Simulation summary

| formula | space group | system | theory | result | observed |
|---|---|---|---|---|---|
| pseudocubic Si<sub>3</sub>P<sub>4</sub> | P-43m, No. 215 | (110)-oriented surface, top layer half a layer of SiP<sub>2</sub>, then P, from the bulk band edges | HSE06 | ionization energy 5.83 eV | - |
| CrO3 | Ama2 | As on Cr's site, in equilibrium with the phases into which the crystal would decompose | r2SCAN+rVV10 with HSE06 band edges | formation energy with Fermi level in mid gap 1.91 eV | - |
| metacinnabar (HgS) | - | (110)-oriented surface, top layer half a layer of HgS, then HgS | r2SCAN+rVV10 | outer atoms move out from slab middle (Hg) -0.62 Å; outer atoms move out from slab middle (S) 0.11 Å | - |
| Ba<sub>5</sub>SiO<sub>4</sub>Br<sub>6</sub> | C2/c, No. 15 | (12-1)-oriented surface, top layer Si, then BaOBr<sub>2</sub> | r2SCAN+rVV10 | surface energy 0.62 J/m2 | - |
| Al2SiO5 | Pnnm | (101) surface, ending in O over O and AlSi | r2SCAN | surface energy 1.27 J/m2 | - |
| fergusonite LaNbO<sub>4</sub> | - | - | r2SCAN | volume 14.0 Å³/atom | volume = 13.85 Å³/atom (diffraction) |
| Li<sub>8</sub>N<sub>2</sub>Te | I4<sub>1</sub>md, No. 109 | vacancy on the Te sublattice, Δμ at the growth limit of lowest defect ΔH<sub>f</sub> | r2SCAN with HSE06 band edges | formation energy with Fermi level at valence band top (charge +2) -2.00 eV; formation energy with Fermi level at valence band top (charge +1) -1.05 eV; formation energy with Fermi level at valence band top (charge 0) 0.57 eV; formation energy with Fermi level at valence band top (charge -1) 3.27 eV | - |
| AgInW<sub>2</sub>O<sub>8</sub> | P2/c, No. 13 | (100)-oriented surface, top layer half a layer of Ag, then O, from the bulk band edges | HSE06 | ionization energy 5.55 eV | - |